First-principles data

| crystal | space group | case | method | remark | volume [Å³/atom] | observed |
|---|---|---|---|---|---|---|
| TiVCSi | R3m | under 6 GPa | DFT (PBE) | - | 12 | - |
| YScAl2O6 | P-3m1 | -1.2% isotropic strain within the (10-10) plane | DFT (PBEsol) | - | 11 | - |
| CaZn3O4 | Fmm2 | I-4 configuration | DFT (PBEsol) | doubtful: it relaxed to a cell whose proportions differ from the given one's by over 8% | 13 | - |
| Ga6AlP3As4 | R3m | - | PET-OMat-S (machine-learned potential) | - | 22 | - |
| CuAu-ordered Ga2SbAs | P-4m2 | - | DFT (PBE) | - | 27 | - |
| Ga3AlPAs3 | Amm2 | -1.6% strain applied along the [010] axis | PET-OMAD-S (machine-learned potential) | - | 22 | - |
| HfTi3AlN3 | P-3m1 | - | CHGNet 0.3.0 (machine-learned potential) | - | 12 | - |
| magnesium ditelluride | P63/mmc | - | DFT (PBEsol) | - | 32 | MgTe2 (Pa-3): volume = 28.89 Å³/atom (diffraction) |
| Sc2Se2Te | R-3m | - | DFT-LDA | - | 24 | - |
| ThRh2 | P63/mmc | - | optB88-vdW | - | 19 | volume = 18.09 Å³/atom (diffraction) |
| Ge3Sn | R3m | +3% uniaxial strain along [11-20] | DFT (PBE) | - | 27 | - |
| ordered In0.5Al0.5Bi | P-4m2 | - | PET-MAD-S 1.6 (machine-learned potential) | - | 35 | - |
| MoReC2Se2 | P2/m | - | DFT-LDA | - | 15 | - |
| kesterite-type copper zinc germanium selenide | - | -4.5% isotropic strain within the (100) plane | CHGNet 0.3.0 (machine-learned potential) | - | 22 | unstrained Cu2ZnGeSe4 (I-42m): volume = 21.73 Å³/atom (diffraction) |
| ordered W0.75Mo0.25Si2 | C2/m | +0.75% strain applied along the [010] axis | DFT (PBEsol) | - | 13 | - |
| rock-salt TiN | Fm-3m | - | DFT (PBEsol) | - | 9 | volume = 9.51 Å³/atom (diffraction) |
| ScOCl | P4/nmm | - | DFT (PBEsol) | - | 16 | - |
| Ga2AlN2As | P3m1 | - | DFT (PBEsol) | - | 14 | - |
| quartz-type boron arsenate | - | - | DFT (PBE) | - | 11 | volume = 10.25 Å³/atom (diffraction) |
| Th2S3-type titanium(III) oxide | Pnma | +3% isotropic strain within the (001) plane | DFT (PBE) | - | 10 | unstrained Ti2O3 (R-3c): volume = 10.44 Å³/atom (diffraction) |
| ThIrAl | P-62m | - | r2SCAN meta-GGA | - | 21 | - |
| Ti3Sn | Pm-3m | - | DFT (PBEsol) | - | 17 | - |
| ReNi4 | I4/m | - | MACE-MPA-0 (machine-learned potential) | - | 12 | - |
| ordered GaSe0.5S0.5 | P-6m2 | -1.5% isotropic strain within the (0001) plane | PBE+D3(BJ) | - | 22 | - |